First-principles data

When rhombohedral PdNiF6 (R-3) (+2.25% shear deformation between [0001] and [11-20]) is calculated with MN15-L, the magnetization M is 0.25 μB per atom. Experiment gives unstrained PdNiF6 (LiSbF6 type, R-3) a saturation moment per atom of 0.177 μB (4.2 K, magnetization vs 1/H).

We ran HSE on C15 TaCo2 (Fd-3m) and found that its magnetization M is 1.68 μB per atom.

We ran r²SCAN on orthorhombic AgNi5 (Pmmm) and found that its magnetization M is 0.58 μB per atom.

We ran GGA-PBEsol on monoclinic Ba2Er2O5 (C2/m) (ε_biax = +2.25% in the (010) plane) and found that its magnetization M is 0.67 μB per atom.

When cubic BaFeO3 (Pm-3m) (+1.2% biaxial strain in the (111) plane) is calculated with LDA, the magnetization M is 0.69 μB per atom. In the lab, unstrained BaFeO3 (cubic perovskite, Pm-3m) shows a saturation moment per atom of 0.7 μB (powder, in a saturating field, magnetisation).

When tetragonal FeAu2Cu (P4/mmm) is calculated with TM, the magnetization M is 0.74 μB per atom.

We ran N12 on NiFe2ZnN (P4/mmm) and found that its magnetization M is 0.68 μB per atom.

We ran r²SCAN on La2Mn4Al3GaC2 (I4mm) and found that its magnetization M is 0.87 μB per atom.

When D019 Mn3Ge (-2.25% uniaxial deformation along [0001]) is calculated with OFR2, the magnetization M is 2.35 μB per atom. As measured, unstrained Mn3Ge (D0_22, I4/mmm) has a saturation moment per atom of 0.23 μB (298 K, composition Mn3.4Ge).

We ran r²SCAN on orthorhombic FeAlF5 (Immm) and found that its magnetization M is 0.57 μB per atom.

When cubic Ca2VO4 (Fd-3m) is calculated with GGA-PBEsol, the magnetization M is 0.14 μB per atom.

When monoclinic HfVSi2O7 (C2) (at p = 4.5 GPa) is calculated with HSE, the magnetization M is 0.27 μB per atom.

We ran optPBE-vdW on GdLaO2 (C2/m) and found that its magnetization M is 1.68 μB per atom.

We ran PBEsol+SOC on orthorhombic Co4AlGa2Ge (Pmmm) and found that its magnetization M is 0.20 μB per atom.

When tetragonal CrMoCo8 (P4/m) is calculated with BEEF-vdW (remark: doubtful), the magnetization M is 0.85 μB per atom.

We ran HSE on tetragonal WRuCo2 (I-4m2) and found that its magnetization M is 0.92 μB per atom.

We ran HSE on cubic PtMn (Pm-3m) (constrained to the NiMn lattice) and found that its magnetization M is 2.35 μB per atom.

When orthorhombic Co2MnNiB2 (Fmm2) (+0.75% shear deformation between [001] and [100]) is calculated with GGA-PBEsol, the magnetization M is 0.77 μB per atom.

We ran r2SCAN+rVV10 on Ni3Zn3Si (R-3m) (on the lattice of Ni3Zn3Ga) and found that its magnetization M is 0.00 μB per atom.

When MnFe2Ni (R-3m) is calculated with HSE, the magnetization M is 2.72 μB per atom.

When trigonal Rh3CoGa2 (P-3m1) is calculated with GGA-PBEsol, the magnetization M is 0.45 μB per atom.

We ran rVV10 on monoclinic V4Se4Br3Cl (Cm) and found that its magnetization M is 0.67 μB per atom.

When Cu3Au-type Ni3In (+2.4% uniaxial deformation along [001]) is calculated with r2SCAN+rVV10, the magnetization M is 0.24 μB per atom.

When trigonal Ru3Cu2Ag (P3m1) is calculated with r2SCAN+rVV10, the magnetization M is 0.20 μB per atom.

When V2NiPd5 (I4/mmm) is calculated with LDA, the magnetization M is 0.29 μB per atom.

We ran mBEEF on cubic TiFeNiAl (F-43m) (under biaxial strain of +4.5% in the (001) plane, other dimensions fixed) and found that its magnetization M is 0.25 μB per atom.

We ran LDA on monoclinic MnRh2 (C2/m) (remark: not the ground state) and found that its magnetization M is 0.91 μB per atom.

We ran HSE on tetragonal AuMnSb (P4/nmm) (remark: not the ground state) and found that its magnetization M is 1.60 μB per atom.

We ran WC on D03 Fe3Ge (uniaxially strained by +2.4% along [111], zero transverse strain) and found that its magnetization M is 1.58 μB per atom. Measurements on unstrained Fe3Ge (Fm-3m) find a saturation moment per atom of 1.323 μB (saturation magnetisation).

We ran GGA-PBEsol on rhombohedral PbCrF6 (R-3) and found that its magnetization M is 0.25 μB per atom.

We ran HISS on tetragonal V2RhSi2 (P4/mbm) (constrained to the Ti2RhSi2 lattice) and found that its magnetization M is 0.63 μB per atom.

We ran LDA+U on ZnCrF6 (R-3) (remark: doubtful: it relaxed to a cell whose proportions differ from the given one's by over 8%) and found that its magnetization M is 0.25 μB per atom.